Computed values

With HSE12, we obtain for Cu₂BeSiS₄ in #121 a computed energy gap of 3.1 eV. With HSE03+SOC, we obtain for HfPd in Pmma a computed energy gap of 0.0 eV. Calculations on CdHgZn2Se4 in P-42m (+1.5% shear strain between [110] and [001]) with PBEsol yield a computed energy gap of 0.3 eV. With HSE06, we obtain for KLiCdO2 in P3m1 a computed energy gap of 2.7 eV. With TPSS, we obtain for Zn₆NbTi in #123 a computed energy gap of 0.0 eV. With HSE06, we obtain for VNb2C2 in Immm a computed energy gap of 0.0 eV. With r2SCANh, we obtain for MgGaTlSe2Te2 in C2 a computed energy gap of 1.3 eV. With HSEsol, we obtain for ZnCd₂MgSe₄ in #111 a computed energy gap of 2.1 eV. With r2SCAN, we obtain for SnAlNaTeSe₃ in #1 a computed energy gap of 2.2 eV. With B1WC, we obtain for LiSbSe₂ in #166 a computed energy gap of 1.2 eV. Calculations on wurtzite cadmium telluride in #186 (biaxially strained by +1.5% in the (112̄0) plane, cell otherwise fixed) with HSE06 yield a computed energy gap of 1.4 eV. In the lab, CdTe (wurtzite, P63mc) shows a band gap of 1.53 eV (nanostructure, micro-photoluminescence). Calculations on ZnMgO₂ in #12 (uniaxially strained by -1% along [010]) with HSE06 yield a computed energy gap of 4.0 eV. In the lab, Mg0.5Zn0.5O (alloy) shows a band gap of 4.5 eV (film, metastable solid solution). With HSE06, we obtain for Sr2BN2I in R-3m a computed energy gap of 3.4 eV. With MS0, we obtain for NbRh3 in Pm-3m (-2% biaxial strain in the (111) plane) a computed energy gap of 0.0 eV. With HSE06, we obtain for RbLiHgTe2 in Cmme a computed energy gap of 2.3 eV. With WC, we obtain for Ga3AlPBi3 in Pmm2 a computed energy gap of 0.0 eV. Calculations on rock salt strontium oxide in #225 (strained +2.4% in shear between [001] and [110]) with sX-LDA yield a computed energy gap of 4.4 eV. Measurements on unstrained SrO (Fm-3m) find a band gap of 5.8 eV. Calculations on ZnInScSe₃ in #63 (biaxially strained by +2% in the (010) plane, cell otherwise fixed) with HSE06 yield a computed energy gap of 1.9 eV. With r2SCAN, we obtain for HgSnCs₂Br₆ in #148 a computed energy gap of 0.3 eV. With HSE03, we obtain for V₂Ta₃TiN₆ in #155 (keeping the TiTa₃Nb₂N₆ lattice) a computed energy gap of 0.0 eV. Calculations on PdBaO₃ in #186 with HSE06 yield a computed energy gap of 3.3 eV. Calculations on MoLuO₄Br in #2 with DD-RSH-CAM+SOC yield a computed energy gap of 4.3 eV. With r2SCAN, we obtain for AlGd₃C in #221 (-1.2% (001) biaxial strain) a computed energy gap of 0.0 eV. Calculations on TlLi₃ in #225 (-0.5% (111) biaxial strain) with HSE06 yield a computed energy gap of 0.0 eV. With LDA (VWN), we obtain for AgKF₂ in #194 (+3% (112̄0) biaxial strain) a computed energy gap of 1.4 eV. Calculations on Pd₇V in #139 (uniaxially strained by +1% along [110]) with HISS yield a computed energy gap of 0.0 eV. Calculations on Ga₄ZnP₄S in #160 (+0.5% (112̄0) biaxial strain) with HSE12 yield a computed energy gap of 2.5 eV. Calculations on HgCuZr₂ in #123 with HSE06 yield a computed energy gap of 0.0 eV. With vdW-DF3-opt2, we obtain for ZnZrSc₂ in #99 a computed energy gap of 0.0 eV. Calculations on NaK2AgO2 in I4/mmm with v2-sregTM yield a computed energy gap of 1.1 eV. With HSE06, we obtain for Cu₆AsN in #225 a computed energy gap of 1.7 eV. With HSE06, we obtain for Al₂GaPAs₂ in #119 (uniaxially strained by +1% along [001]) a computed energy gap of 2.0 eV.